Simulation summary

BeZnSeTe in P3m1, biaxial ε∥ = -1%, (0001) plane by DFT-PBEsol -> lattice constant a 3.921 Å, lattice constant c 6.550 Å, density 5.351 g/cm³, mean distance to the nearest neighbour 2.320 Å, shortest distance from Be to its first shell of neighbours 2.219 Å, longest distance from Be to its first shell of neighbours 2.415 Å
NaCl-type KBr by DFT-PBEsol -> lattice constant a 6.527 Å, density 2.842 g/cm³, mean distance to the nearest neighbour 3.264 Å [experiment: a = 6.59 Å (rock salt, single crystal, X-ray diffraction), density = 2.76 g/cm³ (single crystal, 300 K)]
B11 TiAg in P4/nmm by DFT-PBEsol -> lattice constant a 2.876 Å, lattice constant c 8.033 Å, density 7.782 g/cm³, mean distance to the nearest neighbour 2.822 Å [experiment: a = 4.11 Å (tP4)]
cubic ZrN by DFT-PBEsol -> lattice constant a 4.552 Å, density 7.410 g/cm³, mean distance to the nearest neighbour 2.276 Å, shortest distance from N to its first shell of neighbours 2.276 Å, longest distance from N to its first shell of neighbours 2.276 Å [experiment: a = 4.575 Å, density = 7.09 g/cm³ (cubic, 298 K)]